{"compound": "BiAsS3", "system": "nanosheet", "method": "LDA", "ionization potential (IP) [eV]": 6.38}
{"compound": "lead fluoride", "space_group": "Fm-3m", "method": "LDA", "average electron effective mass [m0]": 0.66}
{"compound": "ordered Ga0.75Al0.25As0.5Sb0.5", "space_group": "Pmm2", "method": "GGA-PBEsol", "volume per atom [Å^3/atom]": 25.7}
{"compound": "MoSeTe", "space_group": "P-6m2", "system": "+0.5% biaxial strain in the (0001) plane", "method": "LDA", "calculated E_g^dir [eV]": 0.564}
{"compound": "Ta2WC3", "space_group": "C2/m", "system": "P = 15 GPa", "method": "GGA-PBEsol", "longest W bond length in the first coordination shell [angstrom]": 2.166, "volumetric strain [%]": -3.795}
{"compound": "Sr2HfSnO6", "space_group": "P4/m", "system": "P = 8 GPa", "method": "RPBE", "calculated E_g^dir [eV]": 4.040}
{"compound": "MoReSe4", "system": "nanosheet, lattice parameters set to MoReS4 values", "method": "LDA", "average distance from each atom to its closest neighbor [angstrom]": 2.488, "vertical distance between the top and bottom atoms [angstrom]": 3.668, "mean distance d_avg of the 3 nearest atoms from the Se site [angstrom]": 2.503}
{"compound": "Fe2CoPd", "space_group": "P4/mmm", "system": "ε_biax = -4.5% in the (001) plane", "method": "EAM (force field)", "remark": "without LO-TO splitting", "highest optical phonon frequency at Γ [cm-1]": 289}
{"compound": "ordered Sb2S1.5Se0.5Te", "system": "nanosheet", "method": "LDA", "remark": "doubtful", "ionization potential (IP) [eV]": 5.37}
{"compound": "Ti4WC5", "space_group": "R-3m", "method": "GGA-PBE", "ρ_calc [g/cm³]": 7.068, "average distance from each atom to its closest neighbor [angstrom]": 2.163, "unit-cell parameter a [angstrom]": 3.065, "cell length c [angstrom]": 37.73, "mean distance d_avg of the 6 nearest atoms from the W site [angstrom]": 2.174}
{"compound": "WMoS2Se2", "system": "sheet", "method": "GFN1-xTB (tight binding)", "remark": "doubtful", "hole eff. mass (directional harmonic avg.) [m0]": 0.870}
{"compound": "wurtzite CdS", "space_group": "P63mc", "system": "+2% uniaxial strain along [11-20], other dimensions held", "method": "HSE06@PBE", "calculated electronic band gap [eV]": 2.06, "experiment": "unstrained CdS (P63mc): band gap 2.42 eV"}
{"compound": "spinel cadmium gallate", "space_group": "Fd-3m", "method": "GGA-PBE", "average electron effective mass [m0]": 0.18}
{"compound": "HfZrCSe", "space_group": "R3m", "system": "ε_biax = +2.4% in the (0001) plane", "method": "GGA-PBEsol", "calculated electronic band gap [eV]": 0.00}
{"compound": "trigonal lithium hexafluorozirconate", "system": "ε_biax = -0.5% in the (0001) plane", "method": "CHGNet 0.3.0 (machine-learned potential)", "volume per atom [Å^3/atom]": 11.6, "experiment": "unstrained Li2ZrF6 (P-31m): volume 11.09 Å³/atom (diffraction)"}
{"compound": "V2RuNiSi2", "space_group": "R3m", "method": "SCAN", "remark": "doubtful: the gap is so narrow that the bands may be crossed or inverted", "calculated electronic band gap [eV]": 0.06}
{"compound": "ordered Ge2.5Si0.5N4", "space_group": "Pm", "system": "+1% [001] uniaxial strain", "method": "GGA-PBE", "unit-cell parameter a [angstrom]": 8.026, "b-axis length [angstrom]": 3.075, "cell length c [angstrom]": 8.130, "ρ_calc [g/cm³]": 4.822, "average distance from each atom to its closest neighbor [angstrom]": 1.822, "shortest Ge–X distance (X in the first shell) [angstrom]": 1.836}
{"compound": "ordered Hf0.75Ti0.25O2", "space_group": "Immm", "method": "GGA-PBEsol", "unit-cell parameter a [angstrom]": 6.276, "b-axis length [angstrom]": 6.727, "cell length c [angstrom]": 6.730, "ρ_calc [g/cm³]": 8.314, "average distance from each atom to its closest neighbor [angstrom]": 2.008, "shortest Ti–X distance (X in the first shell) [angstrom]": 1.970}
{"compound": "hexagonal cadmium selenide", "system": "-3% [0001] uniaxial strain", "method": "MACE-MPA-0 (machine-learned potential)", "E_strained − E_unstrained [meV atom⁻¹]": 4.627, "applied uniaxial stress (σ > 0 for tension) [GPa]": -1.613}
{"compound": "LaHfNO2", "space_group": "Pmma", "method": "GGA-PBE", "volume per atom [Å^3/atom]": 14.3}
{"compound": "ordered PbZr0.5Hf0.5O3", "space_group": "Pmm2", "method": "GGA-PBEsol", "remark": "doubtful", "hole eff. mass (directional harmonic avg.) [m0]": 0.561}
{"compound": "Zn6STe5", "space_group": "P-4m2", "method": "LDA", "average electron effective mass [m0]": 0.08}
{"compound": "Ti3NbN4", "space_group": "P4/mmm", "method": "GGA-PBEsol", "density of states N(E) averaged over approximately E_F ± 0.2 eV [states/eV per atom]": 0.426}
{"compound": "cubic GeTe", "space_group": "Fm-3m", "method": "r2SCAN+rVV10", "volume per atom [Å^3/atom]": 26.4, "experiment": "volume 27.16 Å³/atom (diffraction)"}
{"compound": "tetragonal tungsten trioxide", "space_group": "P4/nmm", "system": "+1.6% equibiaxial strain in (001), other strain components zero", "method": "PET-MAD-S 1.6 (machine-learned potential)", "remark": "without LO-TO splitting", "highest optical phonon frequency at Γ [cm-1]": 950}
{"compound": "GeC", "space_group": "P63mc", "system": "on the lattice of SiC", "method": "PBE0", "calculated E_g^dir [eV]": 5.716}
{"compound": "ordered Ge0.5Si2.5N4", "space_group": "Pm", "system": "+3% [010] uniaxial strain", "method": "PET-OMAD-S (machine-learned potential)", "E_strained − E_unstrained [meV atom⁻¹]": 12.30, "applied uniaxial stress (σ > 0 for tension) [GPa]": 12.17}
{"compound": "T2-MgAl2C2", "space_group": "P-3m1", "system": "+2.4% equibiaxial strain in (0001), other strain components zero", "method": "GW (G0W0 from PBE)", "calculated electronic band gap [eV]": 2.22}
{"compound": "Zr2TiMoN4", "space_group": "I-4m2", "system": "+2% equibiaxial strain in (001), other strain components zero", "method": "r²SCAN", "average distance from each atom to its closest neighbor [angstrom]": 2.183, "shortest Mo–X distance (X in the first shell) [angstrom]": 2.216, "longest Mo bond length in the first coordination shell [angstrom]": 2.276}
{"compound": "KY2CuS4", "space_group": "Cmcm", "system": "+1% equibiaxial strain in (001), other strain components zero", "method": "PET-OMAD-S+D3(BJ) (machine-learned potential)", "E_strained − E_unstrained [meV atom⁻¹]": 1.947, "average in-plane stress (tensile positive) [GPa]": 1.422}
{"compound": "Ag2NiSn", "space_group": "F-43m", "system": "-0.5% [001] uniaxial strain", "method": "LAK", "density of states N(E) averaged over approximately E_F ± 0.2 eV [states/eV per atom]": 0.377, "average electron speed at the Fermi level [10⁵ m/s]": 8.927}
{"compound": "ordered Sn0.375Si0.625", "space_group": "Cmm2", "system": "-2% [100] uniaxial strain", "method": "HSE06", "calculated E_g^dir [eV]": 0.204}